First-principles data

TaNb5As2P4 in P1, neutral As-on-Nb antisite (site 5 of 5), 48-atom cell | rev-vdW-DF2 | calculated gap between the highest occupied and lowest unoccupied levels: 0.000 eV
tetragonal Ga2BAs3 in I-4m2, (100) surface plane, 3.8 Å film | r2SCAN | E_vac − E_VBM: 5.1 eV
tetragonal Sc2ZnGa in P4/mmm | HSE06 | electronic density of states near the Fermi level (within about 0.4 eV): 0.460 states/eV per atom
tetragonal Rh3Cu in I4/mmm, (100) surface plane, 3.7 Å film | PBEsol | electronic density of states near the Fermi level (within about 0.2 eV): 1.919 states/eV per atom
tetragonal ZrTiPd in P4/mmm, (101) surface plane, 12.2 Å film | r2SCAN | electronic density of states near the Fermi level (within about 0.2 eV): 0.906 states/eV per atom
LuVO3 perovskite, (001) surface plane, 10.3 Å film | HSE06 | E_vac − E_VBM: 4.6 eV
tetragonal Au2Ag3 in I4/mmm, Cd substituting for Ag (CdAg) (next to 8 Ag and 4 Au), 1 in 15 | MACE-MPA-0 (machine-learned potential) | energy of substitution: -0.3 eV
monoclinic GaAl2P2Sb in Cm, (010) surface plane, 8.0 Å film | HSE12s+SOC | E_vac − E_VBM: 5.8 eV
CaZn11 in I41/amd | r2SCAN | a-axis lattice constant: 10.50 Å | unit-cell edge length c: 6.738 Å [observed: a = 10.699, c = 6.83 Å (quoted from Pearson's crystal database)]
CdIn4P4S in R3m | HISS | calculated widest band gap in the vicinity of the Fermi level: 1.740 eV | calculated gap between the highest occupied and lowest unoccupied levels: 1.740 eV
monoclinic Sr2Ag2Ga in C2/c, (100) surface plane, 10.0 Å film | r2SCAN | specific surface energy: 0.6 J/m^2
orthorhombic Sc4AsSb3 in Cmmm, Se substituting for As (SeAs), 1 in 4 | PBEsol | energy of substitution: -0.8 eV
MgFeAlO4 in Imma | LDA | largest single-site spin moment (m_max): 3.812 Bohr magnetons
alpha-B in R-3m | LDA | calculated minimum direct band gap: 1.697 eV [observed: B (amorphous): smallest direct gap = 1.38 eV (film, from spectral dependence of imaginary permittivity, optical constants)]
hexagonal Y2O3 in P-3m1, P substituting for O (PO) (6-fold site), 1 in 18 | HSE06 (remark: doubtful: differences from other cells or methods may come from unequal k-meshes, smearings or other settings) | largest single-site spin moment (m_max): 0.590 Bohr magnetons
monoclinic GaScAlN2P in Cm | PBEsol | conduction-band effective mass: 0.35 mₑ
tetragonal Pt12SiGe3 in P-42m | HSE06 | calculated energy gap: 0.0 eV
orthorhombic Ca3MgO4 in Pmmm, neutral vacant Mg site (VMg), 32-atom cell, from the pure elements | SevenNet-0 (machine-learned potential) | E_form: 6.6 eV
triclinic LiAlMo2O8 in P-1, Ta substituting for Mo (TaMo) (site 1 of 2), 1 in 8 | r2SCAN0 (remark: doubtful) | calculated widest band gap in the vicinity of the Fermi level: 3.898 eV
monoclinic Ca3Cu4Si2 in C2/m | r2SCAN | a-axis lattice constant: 10.84 Å | lattice constant b: 4.053 Å | unit-cell edge length c: 8.579 Å | calculated density: 4.075 g/cm3 | average nearest-neighbor distance ⟨dNN⟩: 2.562 Å | β angle of the conventional unit cell: 111.4 degrees
trigonal Ba6Pd2Zn in P-31m, (11-20) surface plane, 11.8 Å film | HISS | calculated energy gap: 0.0 eV
rhombohedral BaAu2In in R-3m, neutral vacant Au site (VAu), 32-atom cell | r2SCAN | mean outward displacement of first-shell atoms from the defect site: -0.010 Å | largest atomic shift in the host crystal: 0.103 Å
orthorhombic SrLa5Ag6 in Cmmm | PBEsol | bulk modulus B: 54 GPa
TiPdNiAu in I-4m2 | MS-B86bl | calculated energy gap: 0.0 eV